| Compound | Symmetry | Case | Method | Remark | Result | experiment |
|---|---|---|---|---|---|---|
| RhAs3 | Im-3 | - | PBEsol, Reuss's bound at 300 K, on the crystal relaxed again in that | - | bulk modulus 127 GPa | bulk modulus = 130 GPa (skutterudite) |
| Heusler Ru2MnGa | Fm-3m | - | r²SCAN | - | spin moment of manganese 3.02 μ_B | - |
| zircon-type ErVO₄ | - | - | MS2 | - | cell volume per atom 12.9 Å3/atom | volume = 13.17 Å³/atom (diffraction) |
| X2-Y₂SiO₅ | #15 | - | r2SCANh | - | E_form -3.69 eV/atom | formation enthalpy = -2868 kJ/mol (high-temperature drop solution calorimetry) |
| α-Ca | - | - | BLYP | - | shear modulus of a randomly oriented polycrystal 6.08 GPa; Young's modulus (isotropic average) 16.1 GPa; isotropic Poisson's ratio 0.325; elastic modulus C11 19.9 GPa; elastic modulus C12 13.1 GPa; elastic modulus C13 13.1 GPa | shear modulus = 7.5 GPa (fcc), Young's modulus = 20 GPa (fcc), Poisson's ratio = 0.31 (348 K), C11 = 22.8 GPa (single crystal), C12 = 18.22 GPa (inelastic neutron scattering) |
| chalcopyrite ZnSnP₂ | - | - | r2SCAN+D3 | - | ε(0) 12.6 | static permittivity = 10 (chalcopyrite, 300 K) |
| KAg2SbS4 | I-42m | on the r2SCAN+rVV10 structure | an optimally tuned hybrid with spin-orbit coupling | - | calculated electronic band gap 1.69 eV | - |
| Sr₄V₂O₄(Se₂O₅)(SeO₃)₄ | #43 | on the r2SCAN structure | HISS | - | calculated smallest valence-to-conduction band separation at the same k-point 4.76 eV | band gap = 2.66 eV (powder, UV-vis diffuse reflectance) |
| orthorhombic CsPbBr₃ | - | - | revTPSS | - | bulk modulus 17 GPa | bulk modulus = 17.5 GPa (orthorhombic perovskite, 300 K, high-pressure synchrotron powder XRD) |
| α-quartz-type GaAsO₄ | - | - | vdW-DF3-opt2 | - | bulk modulus 37 GPa | - |
| Cd2SiO4 | Fddd | - | PBE0 | - | calculated smallest valence-to-conduction band separation at the same k-point 4.05 eV | - |
| KAg₂PS₄ | #121 | - | revPBE | - | cell volume per atom 24.6 Å3/atom | volume = 22.56 Å³/atom (diffraction) |
| pyrite-type NiS₂ | #205 | - | PBE+U | - | spin moment of nickel 1.51 μ_B | ordered moment = 1.205 μB (for Ni, 1.5 K, time-of-flight neutron powder diffraction) |
| rock-salt PbTe | - | on the r2SCAN+D4 structure | r²SCAN | - | electronic dielectric constant 23.2 | electronic permittivity = 33 (approximate value) |
| tetragonal AgInSe₂ | - | on the r2SCAN+rVV10 structure | HSE06 with spin-orbit coupling | - | calculated smallest valence-to-conduction band separation at the same k-point 0.87 eV | band gap = 1.18 eV |
| BaH₂ | #62 | - | BLYP | - | cell volume per atom 19.5 Å3/atom | volume = 18.54 Å³/atom (diffraction) |
| ZrNiSn half-Heusler | - | - | HSE06 | - | calculated smallest valence-to-conduction band separation at the same k-point 1.23 eV | smallest direct gap = 1.0 eV (half-Heusler, single crystal, optical reflectivity with Kramers-Kronig analysis) |
| rock-salt NbN | - | - | vdW-DF-cx | - | E_form -1.20 eV/atom | NbN (hexagonal): formation enthalpy = -56.8 kcal/mol |
| MoBr₃ | #59 | - | BLYP | it relaxed far from the starting structure | calculated electronic band gap 1.45 eV | - |
| BiTeI | #156 | on the r2SCAN+rVV10 structure | r2SCAN0 | - | calculated smallest valence-to-conduction band separation at the same k-point 2.46 eV | BiTeI (P-3m1): band gap = 0.38 eV |
| double perovskite Ba₂NiWO₆ | - | - | PBE+D3 | in its own antiferromagnetic order | net spin moment 0.00 μ_B/atom | - |
| hedenbergite (CaFeSi₂O₆) | - | - | PBE+U | - | bulk modulus 95 GPa | bulk modulus = 118 GPa (hedenbergite, adiabatic) |
| rock-salt SrSe | Fm-3m | - | LDA | - | electronic dielectric constant 5.53 | electronic permittivity = 4.24 |
| zhangpeishanite (BaClF) | - | - | HSE06+D3 | - | shear modulus of a randomly oriented polycrystal 21.8 GPa; Young's modulus (isotropic average) 56.8 GPa; isotropic Poisson's ratio 0.305; elastic modulus C11 79.1 GPa; elastic modulus C12 27.8 GPa; elastic modulus C13 38.4 GPa | C11 = 71.9 GPa (sound velocities), C12 = 28.2 GPa (sound velocities), C13 = 31.9 GPa (sound velocities) |
| AuCu3-type LuPt₃ | - | - | vdW-DF-cx | - | net spin moment 0.00 μ_B/atom | - |
| Pb4FeSb6S14 | P21/c | - | PBE+U | it relaxed far from the starting structure; of the electrons alone, at long wavelengths | optical refractive index 3.40; double refraction 0.512 | - |
| Ba₂GdInTe₅ | #36 | - | revPBE | - | cell volume per atom 39.1 Å3/atom | volume = 35.32 Å³/atom (153 K, diffraction) |
| MgFe2O4 | Imma | - | B3LYP | - | ε(0) 17.1 | MgFe2O4 (Fd-3m): static permittivity = 8.5 (298 K) |
| CdI2-type MgI₂ | #164 | - | revTPSS | it relaxed far from the starting structure | E_form -1.14 eV/atom | formation enthalpy = -86.8 kcal/mol (298 K) |
| Ni3Si | Pm-3m | - | PBE | - | bulk modulus 214 GPa | - |
| ferroelectric LiTaO₃ | #161 | - | AM05 | - | calculated smallest valence-to-conduction band separation at the same k-point 3.81 eV | smallest direct gap = 4.9 eV (298 K) |
| perovskite NdScO₃ | - | - | r2SCAN0 | - | unit-cell parameter a 5.774 Å; lattice parameter b 7.984 Å; unit-cell edge length c 5.559 Å | a = 5.776, b = 8.003, c = 5.576 Å (orthorhombic perovskite, Pnma setting, powder X-ray diffraction, on the paper's own axes) |